Computed values

[DFT (PBEsol)] PdSi₂Ti (No. 123), +2% biaxial (001) strain at constant perpendicular cell length: density of states within about 0.2 eV of the Fermi energy = 0.504 states/eV per atom, average Fermi velocity = 4.239 10⁵ m/s, energy difference ΔE with respect to the unstrained lattice = 12.14 meV/atom, average in-plane stress (tensile positive) = 6.590 GPa
[DFT (PBEsol)] Bi₂S₃ (bismuth sulfide) (No. 11): volume per atom = 28.1 Å³ per atom; vs expt.: Bi2S3 (Pnma): volume 25.11 Å³/atom (diffraction)